First-principles data

We ran r²SCAN on RaMnSbAs [P4/nmm] and found that its largest site-resolved magnetic moment is 4.08 Bohr magnetons, its magnetization is 0.00 T, its absolute DOS spin polarization at EF is 0.0 % and its energy change from FM to the most stable non-FM ordering is -380 meV per magnetic atom.

When BaMn(CO3)F2 [P63/m] is calculated with r²SCAN+rVV10, the ΔEf is -2.70 eV atom⁻¹.

We ran r²SCAN+U on SrFeAlO4 [P6_3] and found that its volume per atom is 14.7 Å3/atom.

In the lab, BaNi2(PO4)2 (R-3) shows a volume of 11.91 Å³/atom (diffraction). When BaNi2(PO4)2 [R-3] is calculated with r²SCAN, the volume per atom is 12.0 Å3/atom.

We ran HSE on Rb3Sb7 [R3m] and found that its theoretical band gap is 1.08 eV.

In experiments on C (diamond, Fd-3m), the formation enthalpy is 1.9 kJ/mol. We ran r²SCAN+rVV10 on C [R-3m] and found that its ΔEf is 0.01 eV atom⁻¹.

When ThTeI2 [Pnma] is calculated with r²SCAN+D4, the net magnetization is 0.00 Bohr magnetons per atom.

We ran r²SCAN on Hf2OsIr5 [I4/mmm] and found that its net magnetization is 0.00 Bohr magnetons per atom.

We ran r²SCAN on KLi6AsSe2 [P4/nmm] and found that its volume per atom is 18.4 Å3/atom.

When Zr2TiSe6 [P-3m1] is calculated with r²SCAN+D4, the volume per atom is 24.8 Å3/atom.

When La2Rh2Sn3Ge [Amm2] is calculated with r²SCAN, the theoretical band gap is 0.00 eV.

When Nowotny–Juza LiMgAs is calculated with an optimally tuned hybrid with spin-orbit coupling, the theoretical band gap is 2.21 eV.